Computed values

Crystal & Symmetry & System & Theory & Remark & Net moment [μB per atom] & experiment \\
\hline
NbVF$_{6}$ & I4/mmm, #139 & (001) plane strained biaxially by +4.5% & v2-sregTM & - & 0.00 & - \\
Fe$_{9}$Ge & C2/m, #12 & P = 20 GPa & HISS & - & 2.39 & - \\
Mn$_{3}$Pt & Pm$\bar{3}$m, #221 & - & optB86b-vdW & - & 0.48 & - \\
MnCuSe2 & P-4m2 & - & HSE06 & - & 1.00 & - \\
NaRuPb$_{2}$O$_{6}$ & R3, #146 & - & r²SCAN & - & 0.15 & - \\
Fr$_{2}$MnI$_{2}$Cl$_{4}$ & I4/mmm, #139 & (001) plane strained biaxially by -1% & TASK & - & 0.33 & - \\
full-Heusler Co$_{2}$FeSn & - & - & rMS-RPBEl & - & 1.49 & Co2FeSn (Fm-3m): saturation moment per atom 1.295 μB (film, 5 K, magnetometry) \\
CoCu$_{7}$ & Fm$\bar{3}$m, #225 & - & BLYP & not the ground state & 0.12 & - \\
La$_{2}$GaCoO$_{6}$ & R$\bar{3}$, #148 & in the unit cell of La$_{2}$InGaO$_{6}$ & r²SCAN & - & 0.40 & - \\
TaRhCo$_{4}$ & F$\bar{4}$3m, #216 & - & r²SCAN & - & 1.20 & - \\
iron(II) pyrophosphate & C2/m, #12 & - & LDA+SOC & - & 0.73 & - \\
1T-chromium ditelluride & - & - & HSE06 & - & 0.90 & saturation moment per atom 0.7 μB (magnetisation) \\
Y$_{2}$Mn$_{2}$CoNiGe$_{4}$ & C222, #21 & - & HISS & - & 1.06 & - \\
Mn$_{2}$Ni$_{3}$Ag & P4/mmm, #123 & - & vdW-DF-cx & - & 1.42 & - \\
Sc$_{3}$MnIn$_{2}$ & P4/mmm, #123 & - & GGA-PBEsol & - & 0.15 & - \\
CoPt2Cu & C2/m & - & HSE12 & - & 0.70 & - \\
CoPt$_{4}$Ni & P4/mmm, #123 & +2.25% [100] uniaxial strain & PBEsol+SOC & - & 0.60 & - \\
Fe$_{3}$MnB$_{2}$ & Fmm2, #42 & - & LDA & - & 0.99 & - \\
Fe4Pt5 & I4/mmm & - & HISS & - & 1.77 & - \\
CaMn$_{2}$P$_{2}$ & P$\bar{3}$m1, #164 & -1.5% [0001] uniaxial strain & TPSS & - & 0.84 & - \\
CrAu$_{5}$ & Cmmm, #65 & -2.25% (001) biaxial strain, out-of-plane dimension fixed & HSEsol & - & 0.00 & - \\
Zr2VSi2Ge & Cmmm & - & r²SCAN & - & 0.19 & - \\
hcp Co & P63/mmc & +4.5% shear strain between [1-100] and [0001] & rMS-RPBEl & doubtful: the cells may differ in a second way, such as a distortion that only some of them made, so their differences needn't come from the stated change & 1.69 & unstrained Co (P63/mmc): saturation moment per atom 1.7 μB (0 K) \\
Rh$_{3}$NiGa$_{2}$ & P$\bar{3}$m1, #164 & strained +2.25% in shear between [0001] and [11$\bar{2}$0] & vdW-DF-cx & - & 0.15 & - \\